## InBi (indium bismuthide) in #129, biaxially strained by -2.4% in the (100) plane
MS0 results
average volume per atom: 29.2 Å^3/atom
experiment: unstrained InBi (P4/nmm): volume 29.88 Å³/atom (diffraction)

## BaC4O4 (barium squarate) in #141
GGA-PBEsol results
average volume per atom: 16.9 Å^3/atom
experiment: BaC4O4 (I4/mcm): volume 13.94 Å³/atom (diffraction)

## RuInO4 in #14
PET-OMat-S (machine-learned potential) results
average volume per atom: 12.1 Å^3/atom

## Mg3Cd2ZnS6 in #115
GGA-PBEsol results
average volume per atom: 22.6 Å^3/atom

## Ag2HgSnS2Se2 in #38
GGA-PBEsol results
average volume per atom: 25.6 Å^3/atom

## Ba4Sn2Bi5 in #10
GGA-PBEsol results
average volume per atom: 36.5 Å^3/atom

## Cs3SbO4 in #44
r²SCAN results
average volume per atom: 26.5 Å^3/atom

## Mg2Cu3SbO6 in #167, biaxially strained by -0.8% in the (10-10) plane
r²SCAN results
average volume per atom: 11.7 Å^3/atom

## LaCrB4 in Cmmm
r²SCAN results
average volume per atom: 11.0 Å^3/atom

## Al3B3N3SbP2 in P31m, +1.5% biaxial strain in the (0001) plane
SCAN results
average volume per atom: 12.6 Å^3/atom

## HCl (hydrogen chloride) in #62, external pressure of 6 GPa
rev-vdW-DF2 results
average volume per atom: 13.3 Å^3/atom
experiment: HCl (Cmc21) at ambient pressure: volume 19.77 Å³/atom (diffraction)

## TaNi3 in #59, -1% [100] uniaxial strain
SevenNet-l3i5 (machine-learned potential) results
average volume per atom: 12.3 Å^3/atom
experiment: unstrained TaNi3 (Pmmn): volume 12.22 Å³/atom (diffraction)